DFT results

Ti2WPd (P4/mmm) by HSE06 hybrid DFT => elastic constant C13 121.3 GPa, elastic constant C33 291.4 GPa, elastic constant C44 54.07 GPa, Poisson's ratio (Hill average) 0.356, longitudinal speed of sound in a polycrystal 5.087 km/s, transverse speed of sound in a polycrystal 2.408 km/s
MgZnO2 (I41/amd), -1.5% biaxial strain in the (001) plane by evGW@r2SCAN => calculated band gap 5.01 eV [lab value: Mg0.5Zn0.5O (alloy): band gap 4.5 eV (film)]
TiNb3Al4 (Pm, #6) by HSE06 hybrid DFT => calculated band gap 0.00 eV
Pb3Hf2SnO9 (P3m1) by MS0 (remark: doubtful: it includes the strain energy of another functional's geometry) => formation energy -2.29 eV/atom
YNbO4 (yttrium niobate) (C2/m, #12) by r2SCAN+D3(BJ)-ATM => volume 15.2 Å³/atom [lab value: YNbO4 (C2/c): volume 12.22 Å³/atom (diffraction)]
CaRuNiSi2 (I-4m2), on the lattice of CaRuPtSi2 by r2SCAN meta-GGA => resistivity at 300 K 16.7 μΩ cm
HfIrSb (F-43m, #216), constrained to the TiIrSb lattice by r2SCAN meta-GGA => mean distance to the nearest neighbour 2.659 Å, mean distance from the Hf site to its 4 nearest neighbours 2.659 Å
Mg3Pt3Ge (R-3m) by r2SCAN meta-GGA => volume 17.1 Å³/atom
Ca3Ga2Sb4 (C2/c, #15) by MACE-MPA-0 (machine-learned potential) => volume 30.0 Å³/atom
Rb2HfClBr5 (I4mm, #107) by DD-RSH-CAM => calculated smallest direct gap 5.989 eV
BeGePAs (I2_12_12_1, #24) by DD-RSH-CAM => calculated band gap 1.43 eV
Zr3N4 (zirconium(IV) nitride) (Pnma, #62) by DFT (PBEsol) => lowest optical phonon at the zone centre (negative if imaginary) 67.69 cm⁻¹
CsK2AsO4 (I-42m, #121), at 2.5 gigapascals by DFT (PBEsol) (remark: without LO-TO splitting) => highest zone-center phonon 780 cm-1
Y4TiAl5 (P4/mmm, #123) by DFT-LDA (remark: doubtful: it includes the strain energy of another functional's geometry) => formation energy -0.40 eV/atom
MgRh2NiC (P4/mmm, #123), -1.6% isotropic strain within the (110) plane by DFT-LDA => volume 11.8 Å³/atom
CuInSSe (I2_12_12_1, #24), -1.5% uniaxial strain parallel to [001] by DFT (PBEsol) => lowest optical phonon at the zone centre (negative if imaginary) 60.65 cm⁻¹